Calculated properties

When unstrained Ba2OTe (P4/nmm) is measured, the band gap is 2.93 eV (single crystal, optical absorption edge). optB86b-vdW gives Ba2OTe in P4/nmm (-3% biaxial strain in the (001) plane) a computed electronic band gap of 1.71 eV.
In experiments on BaS (Fm-3m), the band gap is 3.78 eV (rock salt, indirect). QSGW predicts that rock-salt BaS in Fm-3m has a computed electronic band gap of 4.13 eV.
HSE06+D3 predicts that C$_2$H$_6$Cl$_5$SeTa in Cmc2$_1$ (biaxial ε$_∥$ = +2%, (001) plane) has a computed electronic band gap of 3.35 eV.
r2SCAN+rVV10 gives FePdB$_2$ in Imma a computed electronic band gap of 0.00 eV.
DD-r2SCANH predicts that In$_2$ScAl$_5$N$_8$ in Cm has a computed electronic band gap of 3.80 eV.
DD-r2SCANH gives CaMg$_2$S$_3$ in C2/c a computed electronic band gap of 4.90 eV.
OFR2 predicts that Mn$_2$C in Pnnm (↑↑↓↓) has a computed electronic band gap of 0.00 eV.
Experimentally, CrSBr (Pmmn) has an optical gap of 1.34 eV (295 K, exciton resonance from polarised reflectance). GW (G₀W₀@HSE06) predicts that CrSBr in Pmmn has a computed electronic band gap of 2.77 eV.
Experimentally, YGe (Cmcm) has a band gap of 0 eV (metallic, no gap). HISS predicts that CrB-type YGe has a computed electronic band gap of 0.00 eV.
GFN1-xTB (tight binding) gives Ge2SiC in R-3m (at 1 GPa) a computed electronic band gap of 0.00 eV.
HSE06 predicts that SnSbSe in Pnna (lattice fixed to that of SnAsSe) has a computed electronic band gap of 1.40 eV.
TM gives Pt7Si in Fm-3m a computed electronic band gap of 0.00 eV.
r2SCAN predicts that NiMo$_8$ in I4/mmm has a computed electronic band gap of 0.00 eV.
r2SCAN+rVV10 predicts that PbClI in Pnma has a computed electronic band gap of 3.16 eV.
r2SCAN+D4 predicts that Ga$_2$Al$_4$P$_3$As$_3$ in Cm has a computed electronic band gap of 1.65 eV.
MN15-L predicts that IrCuAl$_2$ in Cmme (at 6 GPa) has a computed electronic band gap of 0.00 eV.
BEEF-vdW predicts that MnS$_6$F$_2$ in C2/m (spin-unpolarized) has a computed electronic band gap of 0.00 eV.
When unstrained As (amorphous) is measured, the band gap is 1.18 eV (300 K). vdW-DF3-opt2 predicts that gray As in R-3m (+2% uniaxial strain along [1-100], other dimensions held) has a computed electronic band gap of 0.00 eV.
PBEsol predicts that CoAu$_4$Cu$_3$ in Pmmm has a computed electronic band gap of 0.00 eV.
HSE06 predicts that SrCd$_6$ZnAg$_3$ in Amm2 (at 6 GPa) has a computed electronic band gap of 0.00 eV.
HSE06 gives AgCuHgGeSe$_4$ in Ama2 (uniaxial [100] strain of +2.4%) a computed electronic band gap of 0.00 eV.
HSE06 gives SnGeSe$_2$ in P2$_1$/m a computed electronic band gap of 0.98 eV.
HSE06 predicts that Cu4Ge2TeSSe4 in Cm, #8 (ε_biax = -2% in the (010) plane) has a computed electronic band gap of 0.98 eV.
rev-vdW-DF2 gives Sn$_2$Ge$_2$SeTe$_3$ in Pm (under uniaxial strain of +1.6% in the [010] direction, other dimensions fixed) a computed electronic band gap of 0.30 eV.
When unstrained Fe (gamma, Fm-3m) is measured, the band gap is 0 eV (metallic, no gap). r2SCAN gives austenite (Fe) (uniaxial [110] strain of -1%) a computed electronic band gap of 0.00 eV.
Experiment gives unstrained Co (phase not stated) a band gap of 0 eV (a metal, no gap). HISS predicts that Co in P4$_1$32 ((001) in-plane biaxial strain of -3.6%, no out-of-plane cell relaxation) has a computed electronic band gap of 0.00 eV.
r2SCAN+rVV10 predicts that Ti$_{10}$TaNb in C2/m has a computed electronic band gap of 0.00 eV.
r2SCAN gives Al5Sb4As in R-3m a computed electronic band gap of 0.00 eV.
SOGGA predicts that Sn4Zn2S3Se3 in C2/m (at 4.5 GPa) has a computed electronic band gap of 0.00 eV.
PBEsol+DMFT gives RbCrS$_2$O$_8$ in P$\bar{3}$ a computed electronic band gap of 3.72 eV.
As measured, unstrained ZnS (phase not stated) has a band gap of 3.8 eV (direct). PBEsol predicts that ZnS in P3m1 (biaxial ε$_∥$ = +1%, (10$\bar{1}$0) plane) has a computed electronic band gap of 1.99 eV.
BEEF-vdW predicts that Mn$_2$Pd$_4$InSn in R$\bar{3}$m (ferromagnetic configuration) has a computed electronic band gap of 0.00 eV.